Q: What does SOGGA give for ordered Hg0.5Mg0.5Se0.5Te0.5 (P3m1, #156)?
A: The mean atomic volume is 30.5 Å3/atom.

Q: What does r²SCAN give for Cu2SrGeS4 (I-42m, #121)?
A: The mean atomic volume is 20.4 Å3/atom.
Experimentally, Cu2SrGeS4 (P32) has a volume of 20.81 Å³/atom (diffraction).

Q: What does SevenNet-0+D3(BJ) (machine-learned potential) give for AlNaSe2 (P-3m1, #164)?
A: The mean atomic volume is 20.6 Å3/atom.
In the lab, AlNaSe2 (C2/c) shows a volume of 24.88 Å³/atom (diffraction).

Task: estimate the r2SCAN+SOC result for pyrite-type silicon dioxide (Pa-3, #205).
Answer: mean atomic volume 7.3 Å3/atom
As measured, SiO2 (P3221) has a volume of 12.56 Å³/atom (298 K, diffraction).

Task: estimate the GGA-PBEsol result for MoIn2O6 (I-42m, #121).
Answer: mean atomic volume 12.9 Å3/atom

Q: What does HSE give for Ag4B4TeSSe6 (P1)?
A: The mean atomic volume is 19.2 Å3/atom.

Q: What does r²SCAN give for NbU2 (P6/mmm, #191)?
A: The mean atomic volume is 19.0 Å3/atom.

Task: estimate the r²SCAN result for Ag2Te2S (C2/m) (+1.5% uniaxial strain along [010]).
Answer: mean atomic volume 27.4 Å3/atom

Q: What does rVV10 give for Hg2Sn2Se3Te (Amm2)?
A: The mean atomic volume is 28.8 Å3/atom.

Q: What does PET-MAD-S 1.6 (machine-learned potential) give for HgBaAsF (P4/nmm, #129) (pressurized to 1.5 GPa)?
A: The mean atomic volume is 22.8 Å3/atom.

Q: What does SevenNet-l3i5 (machine-learned potential) give for MnNi5 (Cmmm)?
A: The mean atomic volume is 11.0 Å3/atom.

Task: estimate the GGA-PBEsol result for ordered CoAsTe0.75Se0.25 (R3, #146).
Answer: mean atomic volume 16.8 Å3/atom

Q: What does GGA-PBEsol give for InSb2Se (P-1)?
A: The mean atomic volume is 30.7 Å3/atom.

Q: What does rev-vdW-DF2 give for ZrSn3SSe7 (Cm, #8)?
A: The mean atomic volume is 26.6 Å3/atom.

Task: estimate the GGA-PBEsol result for BiHfSr2O6 (R3, #146).
Answer: mean atomic volume 14.6 Å3/atom

Q: What does HSE06+D3(BJ) give for C4H9As7 (P21/m)?
A: The mean atomic volume is 14.5 Å3/atom.

Q: What does PET-OMat-S (machine-learned potential) give for Y2VCo2 (Immm)?
A: The mean atomic volume is 18.4 Å3/atom.

Task: estimate the MACE-MPA-0 (machine-learned potential) result for RuPdGe2Si2 (R-3m).
Answer: mean atomic volume 16.8 Å3/atom

Task: estimate the SevenNet-l3i5 (machine-learned potential) result for CoFe2Zr3 (P4/mmm, #123).
Answer: mean atomic volume 16.1 Å3/atom

Task: estimate the MACE-MPA-0 (machine-learned potential) result for Mg2Pb3Se5 (R-3m, #166).
Answer: mean atomic volume 26.3 Å3/atom

Task: estimate the r²SCAN result for V5Pd (C2/m).
Answer: mean atomic volume 13.4 Å3/atom

Q: What does HSE give for LuBaP2O8 (P-3m1, #164) ((0001)-plane biaxial strain: -1%)?
A: The mean atomic volume is 15.7 Å3/atom.

Q: What does GGA-PBEsol give for LuN2 (Fm-3m, #225)?
A: The mean atomic volume is 12.3 Å3/atom.

Q: What does EAM (force field) give for Ti3Mo4 (I4/mmm)?
A: The mean atomic volume is 16.3 Å3/atom.